First-principles data

MgAl₂HfO₆ (R3) by DFT (PBEsol) => lowest ω_opt(Γ) (< 0 if imaginary) 195.8 cm-1, one-third of the trace of the high-frequency dielectric tensor 3.808, orientationally averaged refractive index in the long-wavelength limit 1.951, double refraction (ne − no) -0.050
WMn₂ (Fd3̄m) by optB86b-vdW => volume per atom 12.2 Å3/atom
CsTiO₆Br (P312) by DFT (PBEsol) (remark: without LO-TO splitting) => ω_max(Γ) 664 cm-1
Ba₄PI₂Br₃ (Cm) by DFT-LDA (remark: doubtful: it includes the strain energy of another functional's geometry) => formation enthalpy -2.03 eV per atom
Ti₂V₃Mn (R3̄m) by DFT (r2SCAN) => DOS within ~0.2 eV of EF 1.196 states/eV per atom
Pb₄HgS₃Se₂ (R3m) by DFT (r2SCAN) => formation enthalpy -0.56 eV per atom
MgCuPdAu (Pmmm) by DFT (PBEsol) => theoretical band gap 0.00 eV
FePtNi₁₀ (C2/m), [010] axis strained by -2.4%, remaining dimensions unchanged by DFT (PBEsol) => lowest ω_opt(Γ) (< 0 if imaginary) 113.0 cm-1
Ba₂HFI₂ (P4̄m2) by hybrid DFT (HSE06) => average electron effective mass 0.50 m0
In₄GaP₅ (R3m), using the In₄GaAs₅ cell parameters by hybrid DFT (HSE06) => theoretical smallest direct gap 0.709 eV; vs observed: unstrained Ga0.2In0.8P (alloy, F-43m): band gap 1.54 eV (single crystal, 300 K, direct, absorption)
TaSi₄C₅ (P3m1) by GFN1-xTB (tight binding) => lowest ω_opt(Γ) (< 0 if imaginary) 51.98 cm-1
LiIO₃ (P6₃), +1.6% equibiaxial strain in (0001) by DFT (PBEsol) => lowest ω_opt(Γ) (< 0 if imaginary) 100.4 cm-1, direction-averaged lattice contribution to the thermal conductivity at 300 K 1.960 W/m·K, lattice thermal conductivity κ⊥ (normal to c) at 300 K 1.879 W/m·K, c-axis lattice thermal conductivity at 300 K 2.120 W/m·K, κl,avg (300 K, no isotope scattering) 1.963 W/m·K; vs observed: unstrained LiIO3 (P63): thermal conductivity 1.27 W/(m K) (in the basal plane, 298 K), thermal conductivity 0.65 W/(m K) (along c, 298 K); unstrained LiIO3 (α, P63): thermal conductivity 1.27 W/(m K) (single crystal, in the basal plane)
CN (Pnnm) by hybrid DFT (HSE06) => theoretical smallest direct gap 6.093 eV
FePt₂Hg (P4/mmm), using the FePt₂Zn cell parameters by optB88-vdW => DOS within ~0.2 eV of EF 0.573 states/eV per atom, avg. Fermi velocity vF 4.925 10⁵ m/s, spin polarization near the Fermi level -50.62 %, maximum local spin moment 2.820 μ_B
NiZnSi (Imma) by DFT (PBEsol) (remark: without LO-TO splitting) => ω_max(Γ) 375 cm-1
HgZnPb2Bi4 (I-4), on the lattice of HgZnSn2Bi4 by PBEsol+D3(BJ) => DOS within ~0.2 eV of EF 0.227 states/eV per atom